InAuSb₂ (Pmm2, No. 25), in the InGaSb₂ lattice
functional: mBEEF
computed VBM–CBM gap: 0.00 eV

TaV₂MoP₄ (Pmm2, No. 25)
functional: PET-OMat-S (machine-learned potential)
atomic volume: 14.3 Å³/atom

Ag₂Hg₄B₂Se₃S₅ (P1, No. 1)
functional: PBEsol+D3(BJ)
remark: doubtful: it includes the strain energy of another functional's geometry
E_form: -0.24 eV/atom

CaC2-type BaO₂, under biaxial strain of -1.5% in the (110) plane
functional: r2SCAN meta-GGA
remark: without LO-TO splitting
highest optical phonon frequency at Γ: 924 cm^-1
lab value: unstrained BaO2 (I4/mmm): highest zone-centre phonon 843 cm⁻¹ (powder, Raman)

MgCd₂BeS₄ (Pm, No. 6)
functional: DFT (PBEsol)
hole conductivity effective mass (directional harmonic mean): 0.535 m0
Voigt–Reuss–Hill shear modulus: 22.04 GPa
VRH-averaged elastic modulus E: 59.34 GPa
Voigt-Reuss-Hill Poisson ratio ν_VRH: 0.346
v_L (polycrystal): 4.979 km s⁻¹

211 MAX phase Hf₂AlC
functional: DFT (PBEsol)
remark: without LO-TO splitting
highest optical phonon frequency at Γ: 613 cm^-1

TiNbV2N4 (P3m1)
functional: DFT (PBEsol)
elastic tensor component C33: 628.5 GPa
elastic tensor component C44: 112.9 GPa
Voigt-Reuss-Hill Poisson ratio ν_VRH: 0.363

Heusler NbNi₂Ga (Fm3̄m, No. 225)
functional: r2SCAN meta-GGA
electronic DOS in a window of about ±0.2 eV centered on the Fermi energy: 0.568 states/eV per atom
⟨v_F⟩: 3.500 10⁵ m/s

M'-type GdTaO₄, under biaxial strain of -2% in the (001) plane
functional: PET-OMat-S (machine-learned potential)
atomic volume: 12.6 Å³/atom
lab value: unstrained GdTaO4 (P2/c): volume 12.61 Å³/atom (diffraction)

LaCuAlSi₂ (I4mm, No. 107)
functional: DFT (PBEsol)
ab-plane ρ × λ: 14.00 10⁻¹⁶ Ω m²
c-axis resistivity scaling figure of merit (ρ_0λ): 41.82 10⁻¹⁶ Ω m²
Voigt-Reuss-Hill Poisson ratio ν_VRH: 0.266
v_L (polycrystal): 5.640 km s⁻¹
aggregate shear-wave velocity V_S: 3.184 km s⁻¹
Debye temperature (elastic): 402.9 K

AgIrS₂ (R3̄m, No. 166)
functional: r2SCAN meta-GGA
hole conductivity effective mass (directional harmonic mean): 0.922 m0

YAuAgIn (F-43m)
functional: r2SCAN meta-GGA
room-temperature resistivity: 23.0 micro-ohm cm

tetragonal YNbO₄
functional: DFT (PBEsol)
remark: without LO-TO splitting
highest optical phonon frequency at Γ: 785 cm^-1
lab value: YNbO4 (M fergusonite (monoclinic), C2/c): highest zone-centre phonon 832 cm⁻¹ (Raman-active modes only, Raman spectroscopy)

ScTe (P4/nmm, No. 129)
functional: DFT (PBEsol)
atomic volume: 24.2 Å³/atom
lab value: ScTe (P63/mmc): volume 24.71 Å³/atom (293 K, diffraction)

Mg₂HgZn₃S₆ (P3m1, No. 156)
functional: PET-OMat-S (machine-learned potential)
E_form: -0.88 eV/atom

chalcopyrite AgInSe₂ (I4̄2d, No. 122)
functional: DFT (PBEsol)
wavenumber of the lowest-lying optical phonon at the Brillouin zone centre (negative if imaginary): 26.08 cm^-1
lattice contribution to the c-axis thermal conductivity at 300 K: 1.325 W/mK
lab value: thermal conductivity 3 W/(m K) (chalcopyrite, 300 K)

Ba3P2S8 (R-3m)
functional: r2SCAN meta-GGA
ρ: 3.645 g cm⁻³
average distance from each atom to its closest neighbor: 2.296 Å
a-axis length: 6.626 Å
unit-cell parameter c: 26.25 Å
average first-shell bond length around the S site: 2.039 Å

Cs₂AuAs (Cmcm, No. 63), under biaxial strain of +0.75% in the (001) plane
functional: PET-MAD-S 1.6 (machine-learned potential)
atomic volume: 37.5 Å³/atom

LaPd₂Al (P6₃/mmc, No. 194)
functional: HSE06 hybrid DFT
electronic DOS in a window of about ±0.2 eV centered on the Fermi energy: 0.455 states/eV per atom

MoPt2Au2 (P-3m1), +1% uniaxial strain along [1-100]
functional: EAM (force field)
remark: without LO-TO splitting
highest optical phonon frequency at Γ: 189 cm^-1

ZnGePAs (R3m, No. 160), pressure: 4 GPa
functional: HISS
remark: doubtful
computed VBM–CBM gap: 0.33 eV

CsNdO₂ (R3̄m, No. 166), pressure: 4 GPa
functional: HSE06 hybrid DFT
net magnetic moment μ: 0.75 μ_B/atom

LiCu₂BiS₄ (I4̄2m, No. 121), under biaxial strain of -1.5% in the (001) plane
functional: HSE06 hybrid DFT
energy difference ΔE with respect to the unstrained lattice: 1.711 meV per atom
mean biaxial stress (tension positive): -0.861 GPa

Mg₄Te₃S (P4̄3m, No. 215)
functional: vdW-DF3-opt2
atomic volume: 30.6 Å³/atom

AlBr₂I (P1̄, No. 2), pressure: 2 GPa
functional: PET-OMat-S+D3(BJ) (machine-learned potential)
atomic volume: 30.4 Å³/atom

B₄N₂AsP (Pm, No. 6), pressure: 3 GPa
functional: HSE06 hybrid DFT
wavenumber of the lowest-lying optical phonon at the Brillouin zone centre (negative if imaginary): 169.7 cm^-1

Ga₂Al₃O₈ (C2/m, No. 12)
functional: DFT (PBEsol)
Debye temperature (elastic): 654.1 K

CaGe3S4 (Pm), -2.4% biaxial strain in the (010) plane
functional: BEEF-vdW
energy difference ΔE with respect to the unstrained lattice: 5.924 meV per atom
mean biaxial stress (tension positive): -1.604 GPa

hexagonal GeSb₄Te₇ (P3̄m1, No. 164)
functional: r2SCAN+rVV10
atomic volume: 31.7 Å³/atom

Rb2AuH5 (I4mm), +2.4% biaxial strain in the (001) plane
functional: HSE06 hybrid DFT
computed E_g^dir: 2.615 eV
energy difference ΔE with respect to the unstrained lattice: 1.541 meV per atom
mean biaxial stress (tension positive): 0.499 GPa

Nb4Te5S3 (Cm)
functional: rSCAN
electronic DOS in a window of about ±0.4 eV centered on the Fermi energy: 0.533 states/eV per atom

Sn₂P₂Te₅ (P3̄m1, No. 164)
functional: HSE06 hybrid DFT
remark: doubtful
computed E_g^dir: 0.189 eV